When SrBiNO2 (#140) (at 5 GPa) is calculated with DFT (PBE), the theoretical band gap is 0.00 eV.

When Pt2CoRuSi4 (#6) is calculated with DFT (PBE), the theoretical band gap is 0.00 eV.

When MnZnTe2 (#8) is calculated with PBEsol+U, the theoretical band gap is 1.58 eV. Experimentally, MnZnTe2 (alloy, F-43m) has an optical gap of 2.0 eV (UV-vis-NIR absorption edge).

We ran rev-vdW-DF2 on Nb3SnS8 (Imm2) and found that its theoretical band gap is 0.00 eV.